With r2SCAN+rVV10, we obtain for MgHg10TcTe4S8 (No. 1) a heat of formation of -0.21 eV atom⁻¹.
With DFT-r2SCAN, we obtain for Ni2CuZn (No. 51) (remark: the magnetic order is undecided) a maximum local magnetic moment of 0.36 Bohr magnetons, a μ_0M_s of 0.14 T, an abs(P(E_F)) of 61 % and a lowest energy among non-FM spin configurations, referenced to FM of 1 meV per magnetic atom.
With r2SCAN+rVV10, we obtain for a (1 0 2) slab of ZnBeS2 (No. 122) a VBM depth below vacuum of 6.56 eV.
Calculations on TlGaO2(OH)2 (No. 62) with HSE06+D3 yield a net magnetic moment μ of 0.00 μB per atom.
With r2SCAN+rVV10, we obtain for Ti2Cd2B3 (No. 164) a density ρ of 6.72 g/cc, a formation energy with respect to competing phases of 11 meV per atom, an atomization energy per atom of 5.22 eV atom⁻¹ and a DOS at the Fermi level of 0.18 per eV per atom.
Calculations on Ba3Zn2(BO3)3F (Pnma) with PBEsol ΔSCF, scaled to measurement (remark: in a strongly distorted host) yield an estimated lowest 4f→5d absorption energy of Ce³⁺ of 3.67 eV.
With DFT-r2SCAN, we obtain for Mn3FeZnAl3 (No. 99) a heat of formation of -0.23 eV atom⁻¹.
Calculations on tricalcium tungstate (Ca3WO6) (No. 14) with r2SCANh yield a mean atomic volume of 12.8 Å^3/atom. In the lab, it shows a volume of 12.91 Å³/atom (diffraction).
Calculations on a (0 1 3) slab of MnNiSi (No. 62) with DFT-r2SCAN yield an electron work function of 4.59 eV.
With DFT-r2SCAN, we obtain for VZn (No. 67) a heat of formation of -0.07 eV atom⁻¹.
With r2SCAN+rVV10, we obtain for Al16O3 (No. 156) a mean atomic volume of 14.9 Å^3/atom.
With DFT-r2SCAN, we obtain for Pt2RhO6 (No. 136) a density ρ of 10.15 g/cc, a formation energy with respect to competing phases of 22 meV per atom, an atomization energy per atom of 4.47 eV atom⁻¹ and a DOS at the Fermi level of 0.40 per eV per atom.